Computed values

Q: What does PBEsol+D3 give for Si6CN7 (space group Pm) (close pair)?
A: The largest spin moment on one atom is 0.707 μB.

Task: estimate the rev-vdW-DF2 result for Cl2CrO2V (space group Pmm2).
Answer: largest spin moment on one atom 2.881 μB

Q: What does rev-vdW-DF2 give for a 2D sheet of manganese tin chloride (MnSnCl6) (space group R3) (2-layer)?
A: The largest spin moment on one atom is 4.398 μB.

Task: estimate the DFT (r2SCAN) result for tantalum vanadium molybdenum oxide (Ta2VMoO6) (space group R3).
Answer: largest spin moment on one atom 2.181 μB

Task: estimate the DFT-PBEsol result for a (100) slab of iron aluminum fluoride (FeAlF5) (space group Immm) (film thickness 9.0 Å).
Answer: largest spin moment on one atom 3.334 μB

In the lab, Cl2CoH4O2 (C2/m) shows an ordered moment of 3.3 μB (for Co).
Q: What does DFT-PBEsol give for Cl2CoH4O2 (space group C2/m)?
A: The largest spin moment on one atom is 2.518 μB.

In the lab, NaFeO2 (β, Pna21) shows an ordered moment of 4.2 μB (for Fe, 290 K).
Task: estimate the DFT-PBEsol result for sodium iron oxide (NaFeO2) (space group C2/m).
Answer: largest spin moment on one atom 3.874 μB

Task: estimate the DFT-PBEsol result for the Al_Si defect (site 2 of 2) in y-O7Si2Y2 (1 out of 8).
Answer: largest spin moment on one atom 0.104 μB

Q: What does DFT-PBEsol give for the F_O defect (next to 2 Ta) in yttrium tantalum oxide (YTaO4) (space group P21) (12.5% F doping) (remark: doubtful)?
A: The largest spin moment on one atom is 0.451 μB.

Task: estimate the DFT-PBE result for the In_Pb defect in scandium lead tantalum oxide (ScPb2TaO6) (space group Amm2) (1 out of 6).
Answer: largest spin moment on one atom 0.151 μB

Q: What does PBE+U give for gold chromium vanadium oxide (AuCrV2O7) (space group C2)?
A: The largest spin moment on one atom is 2.897 μB.

Q: What does DFT-PBE give for intermetallic IrMn (space group P4/mmm) (remark: doubtful)?
A: The largest spin moment on one atom is 1.167 μB.

Q: What does DFT-PBE give for manganese selenide (MnSe) (space group R-3m)?
A: The largest spin moment on one atom is 4.320 μB.

Q: What does DFT (LDA) give for the neutral Vac_Al defect (next to 1 As and 3 P) in Al2AsP (space group R3m) (cell size N_atoms = 28)?
A: The largest spin moment on one atom is 0.070 μB.

Q: What does PW91 give for a (001) slab of hübnerite (MnO4W) (film thickness 7.5 Å)?
A: The largest spin moment on one atom is 4.291 μB.

Q: What does PBE+D3(BJ) give for a sheet of VSeTe (space group P-3m1) (4 layers)?
A: The largest spin moment on one atom is 0.831 μB.

Task: estimate the HSE03 result for vanadium tungsten oxide (VWO5) (space group Pm).
Answer: largest spin moment on one atom 0.934 μB

Task: estimate the DFT (r2SCAN) result for Ga substituting for Si (site 5 of 9) in GeSi9 (space group R3m) (1 in 36) (remark: doubtful).
Answer: largest spin moment on one atom 0.042 μB

Q: What does WC give for a 2D sheet of cadmium manganese bromide (CdMnBr4)?
A: The largest spin moment on one atom is 4.354 μB.

Measurements on unstrained NaVO2 (C2/m) find an ordered moment of 0.98 μB (powder, for V).
Q: What does WC give for sodium vanadium oxide (NaVO2) (space group C2/m) (biaxial ε∥ = +1.5% in (001) ({0001} in hexagonal indices)) (remark: not the ground state)?
A: The largest spin moment on one atom is 1.825 μB.

Task: estimate the HSEsol result for a sheet of MnPtSe2S2.
Answer: largest spin moment on one atom 3.590 μB

Task: estimate the DFT-PBE result for cadmium manganese zinc oxide (Cd3Mn2ZnO6) (space group Cm).
Answer: largest spin moment on one atom 4.259 μB and energy of mixing from CdZnO2 and CdMnO2 in the Cm structure -3.151 meV/atom

Q: What does DFT-PBEsol give for a (111) slab of manganese germanide (Mn3Ge) (space group Pm-3m) (film thickness 8.3 Å)?
A: The largest spin moment on one atom is 1.986 μB.

Q: What does DFT-PBE give for a (100) slab of chromium tantalum oxide (CrTaO4) (space group Cmmm) (film thickness 13.0 Å)?
A: The largest spin moment on one atom is 2.290 μB.

Task: estimate the DFT-PBEsol result for the Nb_Zr defect (site 1 of 2) in GeHfO8Zr2 (space group Pm) (1 out of 4) (remark: doubtful).
Answer: largest spin moment on one atom 0.317 μB

Task: estimate the PBE+D3(BJ) result for the neutral Li_i defect in As6BGa5 (space group P3m1) (cell size N_atoms = 48).
Answer: largest spin moment on one atom 0.105 μB

Q: What does DFT-PBEsol give for intermetallic Ir2RuFe6Ni3 (space group Cmmm)?
A: The largest spin moment on one atom is 2.374 μB.

Task: estimate the PBE+D3(BJ) result for the S_I defect (site 1 of 2) in 4H-CdI2 (space group P63mc) (1 out of 16).
Answer: largest spin moment on one atom 0.260 μB

Task: estimate the DFT (LDA) result for the As_S defect in Al4SSe3 (space group P3m1) (25% As doping).
Answer: largest spin moment on one atom 0.321 μB

Task: estimate the DFT (r2SCAN) result for strontium indium lead arsenide (Sr6In12PbAs11) (space group P31m) (remark: doubtful: the moment doesn't fit the electron count, so bands are partly filled on this k-mesh).
Answer: largest spin moment on one atom 0.086 μB

Experimentally, FeO4P (Pnma) has an ordered moment of 4.15 μB (for Fe, at 2 K, by neutron diffraction, on a powder).
Q: What does DFT-PBE give for monoclinic FeO4P (space group P21/c)?
A: The largest spin moment on one atom is 4.172 μB.

Q: What does DFT (r2SCAN) give for V2AlO4 (space group I41/amd)?
A: The largest spin moment on one atom is 1.783 μB.